First-principles data

TiBi2SrO6 [R3], N_O (2-fold site), 8.33% N | DFT (PBEsol) | computed widest gap near the Fermi level: 2.099 eV | computed gap between filled and empty levels: 0.000 eV
ZnAg2SiTe4 [I-42m], neutral Zn_Si, 32-atom cell | r2SCAN meta-GGA | computed widest gap near the Fermi level: 0.438 eV | computed gap between filled and empty levels: 0.000 eV
PbCaNa2Cl6 [R3], S_Cl (site 2 of 2), 1 in 18 | DD-r2SCANH (remark: doubtful) | computed widest gap near the Fermi level: 3.858 eV
ordered Cd0.5Zn0.5I2 [P-4m2], Ga_Zn, 1 in 4 | r2SCAN+D3(BJ) (remark: doubtful: the moment doesn't fit the electron count, so bands are partly filled on this k-mesh) | computed widest gap near the Fermi level: 1.221 eV | computed gap between filled and empty levels: 0.000 eV
PtRb2Te2 [C2/m], Li_Pt, 1 in 7 | HSE06 hybrid DFT | computed widest gap near the Fermi level: 1.309 eV | computed gap between filled and empty levels: 0.360 eV | largest spin moment on one atom: 0.095 μB
BiInK2Br6 [R3], As_Bi, 1 in 4 | r2SCAN meta-GGA | computed widest gap near the Fermi level: 1.591 eV | computed gap between filled and empty levels: 1.591 eV
Ga2Te5 [I4/m], Ta substituting for Ga, 1 in 8 | GW (G₀W₀@r2SCAN) | computed widest gap near the Fermi level: 0.901 eV | computed gap between filled and empty levels: 0.312 eV; vs expt.: Ga2Te5 (I4/m): smallest direct gap 1.36 eV (film, optical absorption corrected for scattering)
InGa3AlP5 [Imm2], As substituting for P (site 3 of 5), 4% As | DSH | computed widest gap near the Fermi level: 2.251 eV | computed gap between filled and empty levels: 2.251 eV
TlO3Cl [R3m], neutral Cl_Tl, 35-atom cell | DFT-LDA (remark: doubtful: the moment doesn't fit the electron count, so bands are partly filled on this k-mesh) | computed widest gap near the Fermi level: 4.179 eV | computed gap between filled and empty levels: 0.000 eV
stillwellite-type BaBPO5, N_O (next to 1 B and 1 P), 1 in 15 | HSE12 | computed widest gap near the Fermi level: 4.601 eV | computed gap between filled and empty levels: 3.461 eV | net spin moment of the cell: 1 μB | largest spin moment on one atom: 0.560 μB
InScRb2Cl6 [R-3] | DFT (PBEsol) | computed widest gap near the Fermi level: 2.611 eV | computed gap between filled and empty levels: 2.611 eV
BaHfAs2O8 [P-3] | DD-RSH-CAM | computed widest gap near the Fermi level: 8.050 eV | computed gap between filled and empty levels: 8.050 eV
Ga3BP4 [P-4m2], Sn_Ga (site 2 of 2), 1 in 12 | RS-DDH (remark: doubtful) | computed widest gap near the Fermi level: 1.072 eV | net spin moment of the cell: 0.000 μB | largest spin moment on one atom: 0.000 μB
FrNa2AsS4 [I-42m], Te substituting for S, 1 in 16 | HSE06 hybrid DFT | computed widest gap near the Fermi level: 2.784 eV | computed gap between filled and empty levels: 2.784 eV
LuLi2KSb2 [P-3m1] | DFT-LDA | computed widest gap near the Fermi level: 0.557 eV | computed gap between filled and empty levels: 0.557 eV
PdTl2ClBr3 [Amm2], neutral V_Br (site 2 of 2), 28-atom cell | DD-PBE0 (remark: doubtful) | computed widest gap near the Fermi level: 2.364 eV